| Crystal | Space group | System | Functional | Remark | Average volume per atom [A^3/atom] | measured |
|---|---|---|---|---|---|---|
| MoSiC₂ | R3m, No. 160 | - | DFT (LDA) | - | 11.3 | - |
| HfZrS₂Se₂ | Cm, No. 8 | +2% [010] uniaxial strain | rev-vdW-DF2 | - | 23.9 | - |
| Sn3SiGe4 | Cm | at 0.5 GPa | DFT-HSE06 | - | 26.7 | - |
| zincblende SiGe | - | +1% [110] uniaxial strain | MS0 | - | 21.3 | - |
| Rh₃Sn | Pm-3m, No. 221 | - | MACE-MPA-0 (machine-learned potential) | - | 15.5 | - |
| V3S5Se | P3m1 | - | rVV10 | - | 18.3 | - |
| Nb₅V | C2/m, No. 12 | - | SOGGA | - | 16.7 | - |
| C54 NbSi₂ | - | - | DFT-PBEsol | - | 14.4 | NbSi2 (P6222): volume = 14.60 Å³/atom (diffraction) |
| YCoAl₂ | Cmcm, No. 63 | +0.5% [100] uniaxial strain | PET-OMat-S (machine-learned potential) | - | 17.7 | - |
| Sn2HfSiO8 | C2/m | - | DFT-r2SCAN | - | 11.0 | - |
| Au2Ag2SnSb | I4mm | - | SevenNet-l3i5 (machine-learned potential) | - | 21.3 | - |
| Al₃BN₂P₂ | Cm, No. 8 | - | DFT-r2SCAN | - | 13.1 | - |
| PbO₂ | C2/m, No. 12 | - | SevenNet-l3i5 (machine-learned potential) | - | 15.2 | PbO2 (P42/mnm): volume = 13.88 Å³/atom (diffraction) |
| NiAuSn4 | P4/mmm | - | HISS | - | 22.3 | - |
| HfNCl | R-3m, No. 166 | - | DFT-HSE06 | - | 18.9 | - |
| SrZnCdF₆ | P312, No. 149 | (0001) in-plane biaxial strain of +1% | DFT-r2SCAN | - | 15.4 | - |
| LaRuRhP2 | I-4m2 | - | r2SCAN-L | - | 18.0 | - |
| Ga₄N₂AsSb | P3m1, No. 156 | - | DFT-HSE06 | - | 17.6 | - |
| Au₂AgZn | P4/mmm, No. 123 | - | BLYP | - | 18.2 | - |
| LiAuO₂ | Cmcm, No. 63 | - | vdW-DF2 | - | 13.7 | - |
| Na3MnH6 | R-3 | - | DFT-r2SCAN | - | 10.6 | - |
| YAl₃N₄ | I-42m, No. 121 | - | DFT-HSE06 | - | 12.0 | - |
| YSbS4 | P2/m | - | HSE06+D3(BJ) | - | 23.0 | - |
| HfFe₅S₆ | P-31m, No. 162 | - | DFT-PBEsol | not the ground state | 13.2 | - |